[rev-vdW-DF2] Bi3Se4 (space group R-3m, rhombohedral): ΔHf = -0.31 eV per atom [experiment: formation enthalpy -204.5 kJ/mol (powder, 298 K, EMF of concentration cells)]